Calculated properties

Task: estimate the LAK result for RbHgNO3Cl2 in P6_3/mmc (at the lattice parameters of CsHgNO3Cl2).
Answer: theoretical band gap 3.50 eV

As measured, SrRuO3 (Pnma) has a volume of 12.08 Å³/atom (diffraction).
Task: estimate the GGA-PBEsol result for SrRuO3 (SRO) in P2_1/m.
Answer: mean atomic volume 12.3 Å3/atom

As measured, unstrained InN (wurtzite, P63mc) has a band gap of 0.69 eV (0 K).
Q: What does HSE give for InN (indium nitride) (applied [1-100]–[11-20] shear of +1.12%)?
A: The theoretical direct band gap is 0.707 eV, the E_strained − E_unstrained is 0.370 meV atom⁻¹ and the shear component of the stress tensor is 0.692 GPa.

Q: What does r²SCAN give for Ta2Se in C2/m?
A: The density of states within about 0.4 eV of the Fermi energy is 0.482 states/eV per atom.

Task: estimate the MACE-MPA-0 (machine-learned potential) result for RhNiCu3Al5 in P4mm.
Answer: lowest zone-centre optic mode frequency (negative when imaginary) 73.68 cm-1

Q: What does GGA-PBEsol give for Na3TaSeTe3 in R3m?
A: The density is 4.995 g/cc, the avg. NN distance rNN is 2.716 angstrom, the unit-cell edge length a is 11.29 angstrom, the c is 6.436 angstrom and the average distance from the Na site to its 5 nearest neighbors is 3.232 angstrom.

Task: estimate the HSE result for V2GaSi in P63/mmc.
Answer: mean atomic volume 14.8 Å3/atom

Q: What does HSE give for SrTe3 in P-42_1m?
A: The elastic stiffness c33 is 59.62 GPa, the elastic stiffness c44 is 16.57 GPa, the Poisson's ratio (Hill) is 0.246, the polycrystalline longitudinal sound velocity is 3.048 km s⁻¹, the transverse sound velocity vt of the polycrystalline aggregate is 1.769 km s⁻¹ and the ΘD (elastic) is 181.9 K.

Q: What does GGA-PBEsol give for La9Co2NiBi3 in P-3m1 (remark: doubtful: the cells may differ in a second way, such as a distortion that only some of them made, so their differences needn't come from the stated change)?
A: The density of states within about 0.4 eV of the Fermi energy is 0.970 states/eV per atom.

Q: What does HSE06+D3(BJ) give for TaW3S2Se6 in P-6m2 (remark: doubtful: it includes the strain energy of another functional's geometry)?
A: The enthalpy of formation is -0.74 eV/atom.

In experiments on unstrained SiC (phase not stated), the electron mass is 0.6 m_e (mean value).
Task: estimate the r²SCAN result for 33R-silicon carbide in R3m ((10-10) biaxial strain, ε = +1.2%).
Answer: CBM effective mass 0.47 m_0

Task: estimate the HSE06+D3 result for CO2 (carbon dioxide) in R-3c (pressurized to 2 GPa).
Answer: theoretical band gap 8.55 eV